We ran hybrid DFT (HSE06) on orthorhombic CrVO4 [Cmcm] and found that its maximum on-site magnetic moment is 2.42 μB, its J_s is 0.00 T and its energy change from FM to the most stable non-FM ordering is -9 meV per magnetic atom. Measurements on it find an ordered moment of 2.1 μB (for Cr, 4.2 K). When pyrochlore Y2Mo2O7 is calculated with DFT (r2SCAN), the maximum on-site magnetic moment is 1.14 μB, the J_s is 0.34 T, the magnitude of the spin polarization at the Fermi level is 100 % and the energy change from FM to the most stable non-FM ordering is 31 meV per magnetic atom. We ran hybrid DFT (HSE06) on perovskite GdGaO3 and found that its maximum on-site magnetic moment is 6.87 μB, its J_s is 0.00 T and its energy change from FM to the most stable non-FM ordering is -1 meV per magnetic atom. When WCrB2 [#38] is calculated with DFT (r2SCAN), the maximum on-site magnetic moment is 1.53 μB, the J_s is 0.00 T, the magnitude of the spin polarization at the Fermi level is 0.00 % and the energy change from FM to the most stable non-FM ordering is -65 meV per magnetic atom. We ran r²SCAN+rVV10 on CrV2Te4 [#8] and found that its maximum on-site magnetic moment is 3.32 μB, its J_s is 0.55 T, its magnitude of the spin polarization at the Fermi level is 95 % and its energy change from FM to the most stable non-FM ordering is 17 meV per magnetic atom. We ran DFT (r2SCAN) on SrLaMgRuO6 [#7] and found that its maximum on-site magnetic moment is 1.55 μB, its J_s is 0.00 T and its energy change from FM to the most stable non-FM ordering is -28 meV per magnetic atom. We ran DFT (r2SCAN) on Nb2VCo3 [#194] and found that its maximum on-site magnetic moment is 1.10 μB, its J_s is 0.18 T, its magnitude of the spin polarization at the Fermi level is 19 % and its energy change from FM to the most stable non-FM ordering is -8 meV per magnetic atom. We ran DFT (r2SCAN) on Sr5Mn5O13 [#83] and found that its maximum on-site magnetic moment is 3.09 μB, its J_s is 0.00 T and its energy change from FM to the most stable non-FM ordering is -36 meV per magnetic atom. We ran DFT (r2SCAN) on Ti3Pd2 [I4/mmm] and found that its maximum on-site magnetic moment is 0.75 μB, its J_s is 0.00 T, its magnitude of the spin polarization at the Fermi level is 0.00 % and its energy change from FM to the most stable non-FM ordering is -6 meV per magnetic atom. We ran hybrid DFT (HSE06) on GeMoO4 [#12] and found that its maximum on-site magnetic moment is 0.54 μB and its J_s is 0.00 T. We ran HSEsol on spinel ZnFe2O4 and found that its maximum on-site magnetic moment is 4.04 μB and its J_s is 1.59 T. In experiments on it, the ordered moment is 4 μB (spinel, for Fe, extrapolated to 0 K). In experiments on ZnFe2O4 (spinel, Fd-3m), the saturation magnetisation is 0.276 T (film, nanostructure, sputtered, annealed 300 C in air, nanocrystalline, cation-disordered, field in plane). We ran r²SCAN+U on monoclinic Bi3FeMo2O12 and found that its maximum on-site magnetic moment is 3.85 μB, its J_s is 0.00 T and its energy change from FM to the most stable non-FM ordering is -4 meV per magnetic atom. When Y4CoGa3 [Pmm2] is calculated with DFT (r2SCAN), the maximum on-site magnetic moment is 1.60 μB, the J_s is 0.06 T, the magnitude of the spin polarization at the Fermi level is 10 % and the energy change from FM to the most stable non-FM ordering is 5 meV per magnetic atom. We ran DFT (r2SCAN) on MnScO3 [P21/c] and found that its maximum on-site magnetic moment is 3.21 μB, its J_s is 0.00 T and its energy change from FM to the most stable non-FM ordering is -12 meV per magnetic atom. Measurements on MnScO3 (hexagonal YMnO3 type, P63cm) find an ordered moment of 4 μB (for Mn, approximate, neutron diffraction). When Fe3Si [#225] is calculated with DFT (r2SCAN), the maximum on-site magnetic moment is 2.65 μB, the J_s is 1.72 T and the energy change from FM to the most stable non-FM ordering is 80 meV per magnetic atom. Experiment gives Fe3Si (Fm-3m) an ordered moment of 2.2 μB (DO3, for Fe, Fe [B] site, 8 Fe neighbours) and a saturation magnetisation of 1.24 T. When orthorhombic MnFeP is calculated with DFT (r2SCAN), the maximum on-site magnetic moment is 3.34 μB, the J_s is 1.34 T, the magnitude of the spin polarization at the Fermi level is 15 % and the energy change from FM to the most stable non-FM ordering is 14 meV per magnetic atom. In experiments on it, the ordered moment is 2.6 μB (for Mn).